Calculated properties

hybrid DFT (HSE06) predicts that CaIn2SnO6 [R3] has a calculated widest band gap in the vicinity of the Fermi level of 3.325 eV and a calculated ε(lowest unoccupied) − ε(highest occupied) of 3.325 eV.

hybrid DFT (HSE06) gives monoclinic ordered Sn$_{0.0625}$Ge$_{0.125}$Si$_{0.8125}$ [Cm, No. 8] a calculated widest band gap in the vicinity of the Fermi level of 0.691 eV and a calculated ε(lowest unoccupied) − ε(highest occupied) of 0.691 eV.

hybrid DFT (HSE06) gives a neutral Cs vacancy (7-fold site) in Cs2NaVO4 [P21/m] (32-atom cell) a calculated widest band gap in the vicinity of the Fermi level of 4.469 eV, a calculated ε(lowest unoccupied) − ε(highest occupied) of 0.040 eV, a net spin magnetisation per cell of 1 μB and a maximum atom-resolved spin moment of 0.402 μB.

hybrid DFT (HSE06) predicts that orthorhombic ordered Sr$_{0.5}$Ca$_{0.5}$Ga$_{2}$O$_{4}$ [Imm2, No. 44] has a calculated widest band gap in the vicinity of the Fermi level of 4.745 eV and a calculated ε(lowest unoccupied) − ε(highest occupied) of 4.745 eV.

hybrid DFT (HSE06) predicts that Sn replacing Sb ($\mathrm{Sn_{Sb}}$) (next to 2 Al and 2 Ga) in orthorhombic gallium aluminum antimonide Ga$_{2}$AlSb$_{3}$ [Cmc2$_{1}$, No. 36] (1 in 24) has a calculated widest band gap in the vicinity of the Fermi level of 0.891 eV and a calculated ε(lowest unoccupied) − ε(highest occupied) of 0.000 eV.

hybrid DFT (HSE06) gives Y replacing La ($\mathrm{Y_{La}}$) in fergusonite lanthanum niobate (1 in 4) a calculated widest band gap in the vicinity of the Fermi level of 5.265 eV and a calculated ε(lowest unoccupied) − ε(highest occupied) of 5.265 eV. In experiments on undoped LaNbO4 (monoclinic fergusonite, C2/c), the band gap is 4.35 eV (powder, UV-vis diffuse reflectance).

hybrid DFT (HSE06) gives tetragonal ordered In$_{0.6}$Al$_{0.4}$N [I$\bar{4}$m2, No. 119] a calculated widest band gap in the vicinity of the Fermi level of 1.754 eV and a calculated ε(lowest unoccupied) − ε(highest occupied) of 1.754 eV. Measurements on In0.6Al0.4N (alloy, P63mc) find an optical gap of 2.3 eV (film, 298 K, apparent gap, high residual carrier concentration, optical transmittance).

hybrid DFT (HSE06) predicts that Si replacing P ($\mathrm{Si_{P}}$) (site 4 of 6) in monoclinic ordered Ga$_{0.625}$Al$_{0.375}$P$_{0.75}$As$_{0.25}$ [Cm, No. 8] (1 in 12) has a calculated widest band gap in the vicinity of the Fermi level of 1.684 eV and a calculated ε(lowest unoccupied) − ε(highest occupied) of 0.000 eV.